First-principles data

At the HSE03 level, a neutral vacancy on the Al sublattice (V$_{Al}$) in α-NaAlO$_2$ (biaxial ε$_∥$ = +1.2%, (0001) plane in the ordered lattice's basis, cell size 28 atoms) shows a theoretical widest DOS gap near the Fermi level E$_F$ of 4.605 eV, a theoretical gap between the highest occupied and lowest unoccupied levels of 0.475 eV, a M$_{tot}$ per cell of 3 μB and a largest single-site spin moment (m$_{max}$) of 0.398 μB. According to PBE0, KNaLi6Pb2O8 (space group P1) (remark: doubtful) has a theoretical widest DOS gap near the Fermi level E$_F$ of 3.591 eV. According to PBE, LiC (space group Immm) has a theoretical widest DOS gap near the Fermi level E$_F$ of 3.297 eV and a theoretical gap between the highest occupied and lowest unoccupied levels of 3.297 eV. At the HSE06@PBE level, neutral S on the Se site (S$_{Se}$) in trigonal CdZnSSe (space group P3m1) (biaxial ε$_∥$ = +1%, (0001) plane in the ordered lattice's basis, cell size 36 atoms) shows a theoretical widest DOS gap near the Fermi level E$_F$ of 2.093 eV and a theoretical gap between the highest occupied and lowest unoccupied levels of 2.093 eV. Experiment gives Cd0.5Zn0.5S0.5Se0.5 (wurtzite, P63mc) a band gap of 2.45 eV (film, 300 K, optical transmission). According to rSCAN, a neutral O interstitial in GeSiO4 (space group Cmmm) (under +2% of biaxial strain in the (001) plane ({001} on the underlying tetragonal axes), 24-atom cell) has a theoretical widest DOS gap near the Fermi level E$_F$ of 3.441 eV and a theoretical gap between the highest occupied and lowest unoccupied levels of 3.441 eV. According to vdW-DF-C09, a neutral Te interstitial (Te$_{i}$) in hexagonal ZnTe (space group P6$_3$mc) (supercell size: 36 atoms) has a theoretical widest DOS gap near the Fermi level E$_F$ of 0.524 eV and a theoretical gap between the highest occupied and lowest unoccupied levels of 0.524 eV. Measurements on undoped ZnTe (phase not stated) find a band gap of 2.26 eV (300 K, direct; zincblende and wurtzite not distinguished). At the PBEsol level, zinc incorporated on the gallium sublattice (ZnGa) (site 1 of 2) in AlInGa2S6 (space group R3) (1 in every 6 substituted) shows a theoretical widest DOS gap near the Fermi level E$_F$ of 1.114 eV and a theoretical gap between the highest occupied and lowest unoccupied levels of 0.000 eV. According to HSEsol, cubic Cs$_3$RbF$_4$ (space group Pm-3m) has a theoretical widest DOS gap near the Fermi level E$_F$ of 7.103 eV and a theoretical gap between the highest occupied and lowest unoccupied levels of 7.103 eV. At the PBEsol level, a Se dopant on an I site (Se$_{I}$) (4-fold site) in orthorhombic CsI$_3$ (space group Pnma) (1 out of 24) shows a theoretical widest DOS gap near the Fermi level E$_F$ of 1.212 eV and a theoretical gap between the highest occupied and lowest unoccupied levels of 0.302 eV. As measured, undoped CsI3 (Pnma) has a band gap of 1.79 eV (single crystal). At the PBE level, neutral Al on the Ga site (Al$_{Ga}$) (site 2 of 2) in trigonal Ga$_2$AlAs$_3$ (space group P3m1) (supercell size: 24 atoms) shows a theoretical widest DOS gap near the Fermi level E$_F$ of 0.651 eV and a theoretical gap between the highest occupied and lowest unoccupied levels of 0.651 eV. At the HSE06 level, orthorhombic Mg$_3$CdF$_8$ (space group Cmcm) shows a theoretical widest DOS gap near the Fermi level E$_F$ of 7.464 eV and a theoretical gap between the highest occupied and lowest unoccupied levels of 7.464 eV. According to HSE06, a neutral H interstitial defect (H$_{i}$) in tetragonal SiC$_7$ (space group P-42m) (32-atom supercell at +0.8% (001) epitaxial strain) (remark: doubtful) has a theoretical widest DOS gap near the Fermi level E$_F$ of 1.490 eV.